Cs2SiF6 (space group Fm-3m); PET-MAD-S 1.6 (machine-learned potential); volume per atom 19 Å³ per atom [experimental value: volume 19.52 Å³/atom (diffraction)]
Au, (111) film, about 12 Å thick, with Ni for the outermost Au; r²SCAN; average DOS within approximately ±0.2 eV of the Fermi level 0.494 states/eV per atom; spin polarization ratio near the Fermi energy -44.86 %; largest atomic spin magnetic moment 0.944 μB
Ge3C (space group P3m1); r²SCAN; average DOS within approximately ±0.2 eV of the Fermi level 0.153 states/eV per atom; ⟨v_F⟩ 4.675 10⁵ m/s
PbCl2-type SrF2; LDA; calculated direct band gap 6.988 eV
CrB-type VB; PBE; volume per atom 9 Å³ per atom [experimental value: volume 9.16 Å³/atom (295 K, diffraction)]
WC-type NbN, neutral niobium vacancy (V_Nb), supercell of 36 atoms, under niobium-rich conditions; PET-OMAD-S (machine-learned potential); energy of formation 2.9 eV
TaRu3 (space group Pm-3m), (111) surface, 4.5 Å slab; r²SCAN; average DOS within approximately ±0.2 eV of the Fermi level 1.121 states/eV per atom
CaBi2 (space group Cmcm), (001) surface, 4.5 Å slab; revPBE+D3(BJ); surface energy σ 0.8 J/m2
AlIn2Ga2P5 (space group I-4m2), germanium substitutional on phosphorus (Ge_P) (next to 4 In), on 1 of 25 sublattice sites; PBE (remark: doubtful); total spin magnetic moment of the cell 0.496 μB; largest atomic spin magnetic moment 0.061 μB
InAs, (110)-oriented film, approx. thickness 9 Å, Sb instead of the outermost As; PBE+D4; electron affinity (EA) 3.8 eV
lonsdaleite (C) (space group P63/mmc), (10-11) surface, 16.4 Å layer with hydrogen surface passivation; r²SCAN (remark: doubtful: it includes the strain energy of another functional's geometry); surface energy γ relative to the bulk crystal and gas-phase H2 -0.955 J/m2
PbCl2 (space group Fm-3m), (110) surface, 12.2 Å slab; LDA (VWN) (remark: doubtful: it includes the strain energy of another functional's geometry); surface energy σ 0.3 J/m2
Na3AgO2 (space group R-3c); PBE; density ρ 3.492 g/cm3; mean nearest-neighbour (NN) spacing 2.200 Å; lattice parameter a 6.878 Å; lattice parameter c 14.54 Å; avg. distance from Ag to its 2 NNs 2.030 Å
BeZnO2 (space group P3m1), (11-20) surface, 7.4 Å slab; LDA; ionization energy 6.4 eV
Bi3SbSeTe5, 2D slab; HSE06@PBE (remark: doubtful); ionization energy 5.7 eV
Ti2GaSi (space group Pmc21); SevenNet-l3i5 (machine-learned potential); heat of formation -0.6 eV atom⁻¹